formula  space group  system  theory  remark  result  measured
Cs2Ag2ZrTe4  C222  interstitial H  the study of a defect in HSE06 (on r2SCAN+rVV10's structures)  -  E_A − E_VBM of the defect (HSE06) 0.94 eV; HSE06 trap depth of the deepest defect level, relative to the nearest band edge 0.94 eV; interstitial H donor level below the CBM (HSE06) 1.03 eV  -
AlGaAg₂Te₄  I4̄  -  HSE06  -  calculated direct gap E_g^dir 1.61 eV; ρ 5.54 g/cm3; energy relative to competing phases 1 meV per atom  -
Lu2Ni3Si  P63/mmc  -  r2SCAN  -  average volume per atom 15 Å³/atom  -
Sr₂F₅  Ibam  (121) slab  r2SCAN+rVV10  -  specific surface energy 0.7 J/m2  -
In₇Cs₂Sb  P4mm  -  r2SCAN+rVV10  -  incompressibility 31 GPa  -
InPt₂Se₃  P3̄m1  -  r2SCAN  -  shear modulus G 28 GPa; modulus of elasticity in tension 71 GPa  -
TmDy₆S₈  Fm3̄m  -  r2SCAN  -  ρ 7.02 g/cm3; energy relative to competing phases -6 meV per atom; Fermi-level density of states 0.29 per eV per atom  -
spinel Cr₄InAgS₈  -  -  r2SCAN  -  largest site-resolved magnetic moment 2.78 Bohr magnetons; saturation magnetic polarisation J_s 0.52 T; energy by which FM order is favored over the best competing order 5 meV per magnetic atom  -
Ga₄CaO₇  C2/c  -  r2SCAN  -  shear modulus G 37 GPa; modulus of elasticity in tension 99 GPa  -
nickel chromite  Imma  -  r2SCAN+U  -  average volume per atom 10 Å³/atom  NiCr2O4 (I41/amd): volume 10.22 Å³/atom (200 K, diffraction)
Pb2CdBr6  P-31m  (2-1-12) surface  r2SCAN+rVV10  -  specific surface energy 0.2 J/m2  -
Zn₂HgTe₃  Cc  -  r2SCAN+rVV10  -  ρ 6.57 g/cm3; energy relative to competing phases 4 meV per atom; atomisation energy per atom 2.34 eV/atom  -
MnCoGa  I4mm  (110) surface  r2SCAN  on (110), nearest to Co  dissociative adsorption barrier of gas-phase H₂ (r2SCAN) 0.04 eV; r²SCAN transition state energy for dissociative chemisorption of H₂ 0.04 eV  -
Ti2MoIn  P4/mmm  -  r2SCAN  -  heat of formation -0.3 eV/atom  -
Mg₂Pb₃O₈  P6₃mc  -  HSE06  -  heat of formation -1.3 eV/atom  -
Zn₃Te₂S  Cc  -  r2SCAN+rVV10  -  magnetic moment per atom 0.0 μ_B/atom  -
eulytite (bismuth orthosilicate)  -  Al at an interstitial site  the study of a defect (r2SCAN, against HSE06's band edges)  -  E_f(defect) at E_F = (E_V + E_C)/2 for the most favorable chemical potentials 3.57 eV; midgap interstitial formation energy E_form relative to the elemental phase -1.18 eV  -
GaCd₂CuSe₄  I4̄2m  elements: Cd and Cu  HSE06  -  ΔE for the lowest-energy Cd↔Cu site swap 0.16 eV  -
Bi16Mg7ScO48  Fmmm  -  r2SCANh  -  average volume per atom 13 Å³/atom  -
Nb4MoSb4  I4/m  -  r2SCAN  -  incompressibility 93 GPa  -
Ga₃ZnSc₄  Amm2  -  r2SCAN  -  calculated VBM–CBM gap 0.0 eV  -
CsWF7  Pa-3  -  r2SCAN  -  ρ 4.97 g/cm3; energy relative to competing phases -96 meV per atom; atomisation energy per atom 4.67 eV/atom  -
CrB-type AlHf  -  (001) slab  PBEsol  -  specific surface energy 1.9 J/m2  -
MoSr₃O₆  R3̄  Mg at an interstitial site  r2SCAN, against HSE06's band edges  -  deepest defect level measured from the nearest band edge 1.48 eV  -
Ta₇BiO₁₉  P6̄c2  P at an interstitial site  r2SCAN, against HSE06's band edges  -  defect donor level below the conduction band edge 1.05 eV; E_A − E_V 3.36 eV; deepest defect level measured from the nearest band edge 2.04 eV  -
W₅Li₇O₁₆  Cm  -  r2SCAN  -  ρ 7.16 g/cm3; energy relative to competing phases 65 meV per atom; atomisation energy per atom 5.72 eV/atom  -
inverse perovskite AlSc₃C  -  -  r2SCAN+rVV10  -  shear modulus G 92 GPa; modulus of elasticity in tension 215 GPa  -
monoclinic InVO4  C2/m  -  PBEsol  -  mean surface energy of the equilibrium morphology 0.436 J/m2; fraction of the Wulff shape covered by the predominant {hkl} family 75 %; particle flatness (Wulff model) 1.03; Wulff shape elongation 1.61; particle sphericity from the Wulff construction 0.78; formation energy at a particle size of 5 nm -2.013 eV/atom  -
Li2PbGeO4  I-42m  -  HSE06+D3  -  average volume per atom 12 Å³/atom  -
CaCdW2O8  I-4  -  r2SCAN+rVV10  -  ρ 7.17 g/cm3; energy relative to competing phases 14 meV per atom; atomisation energy per atom 6.09 eV/atom  -
Cd₄Cu₇Ge  P1̄  -  r2SCAN  -  magnetic moment per atom 0.0 μ_B/atom  -
gamma-pentaniobium trisilicide  -  (0001) slab  PBEsol  -  vacuum work function 3.7 eV  -